According to PET-MAD-S 1.6 (machine-learned potential), orthorhombic CsSnClI₂ (No. 47) (remark: without LO-TO splitting) has a highest Γ-point phonon frequency of 114 cm⁻¹. According to GGA-PBE, tetragonal WMoO₆ (No. 99) (-1.5% biaxial (001) strain at constant perpendicular cell length) (remark: without LO-TO splitting) has a highest Γ-point phonon frequency of 1039 cm⁻¹. According to MACE-MPA-0 (machine-learned potential), orthorhombic GaNbO₄ (No. 65) (remark: without LO-TO splitting) has a highest Γ-point phonon frequency of 760 cm⁻¹. At the GGA-PBE level, rhombohedral LiCuClBr (No. 160) (remark: without LO-TO splitting) shows a highest Γ-point phonon frequency of 300 cm⁻¹. At the GGA-PBE level, orthorhombic AlSb (No. 59) (biaxially strained by -1.6% in the (100) plane) (remark: without LO-TO splitting) shows a highest Γ-point phonon frequency of 222 cm⁻¹. In experiments on unstrained AlSb (F-43m), the highest zone-centre phonon is 319 cm⁻¹ (infrared reststrahlen reflectivity). At the PBE+D3 level, hexagonal InBNP (No. 187) (remark: without LO-TO splitting) shows a highest Γ-point phonon frequency of 733 cm⁻¹. At the rev-vdW-DF2 level, rhombohedral Bi₂S₃ (No. 166) (remark: without LO-TO splitting) shows a highest Γ-point phonon frequency of 258 cm⁻¹. At the PET-OMat-S (machine-learned potential) level, rhombohedral TiCrCSi (No. 160) (remark: without LO-TO splitting) shows a highest Γ-point phonon frequency of 680 cm⁻¹. At the GGA-PBE level, brookite TiO2 (Pbca) (-1.5% biaxial strain in the (100) plane) (remark: without LO-TO splitting) shows a highest Γ-point phonon frequency of 844 cm⁻¹. Experiment gives unstrained TiO2 (P42/mnm) a highest zone-centre phonon of 828 cm⁻¹ (300 K, polarised Raman). At the PET-OMat-S+D3(BJ) (machine-learned potential) level, hexagonal Al₃PAs₂ (No. 186) (remark: without LO-TO splitting) shows a highest Γ-point phonon frequency of 458 cm⁻¹. At the GGA-PBEsol level, rhombohedral Al₄AsSb₃ (No. 160) (remark: without LO-TO splitting) shows a highest Γ-point phonon frequency of 353 cm⁻¹. At the GGA-PBEsol level, GaSb (biaxially strained by +1.5% in the (001) plane) (remark: without LO-TO splitting) shows a highest Γ-point phonon frequency of 216 cm⁻¹. As measured, GaSb (F-43m) has a highest zone-centre phonon of 226 cm⁻¹ (by Raman scattering, on a bulk sample). According to AM05, cubic WO₃ (No. 221) (biaxially strained by -0.5% in the (001) plane) (remark: without LO-TO splitting) has a highest Γ-point phonon frequency of 594 cm⁻¹. According to EAM (force field), rhombohedral TiCu (No. 166) (remark: doubtful: it relaxed to a cell whose proportions differ from the given one's by over 8%; without LO-TO splitting) has a highest Γ-point phonon frequency of 284 cm⁻¹. At the optB88-vdW level, rock-salt VC (Fm-3m) (at 20 GPa) (remark: without LO-TO splitting) shows a highest Γ-point phonon frequency of 595 cm⁻¹. At the LDA level, monoclinic PdReS₄ (No. 10) (remark: without LO-TO splitting) shows a highest Γ-point phonon frequency of 393 cm⁻¹.